CaAgVO4 (Pnma): theory against experiment

Volume: lab: 13.83 Å³/atom (diffraction) | calculated: r²SCAN+U 13.87 Å³/atom; DFT (r2SCAN) 13.84 Å³/atom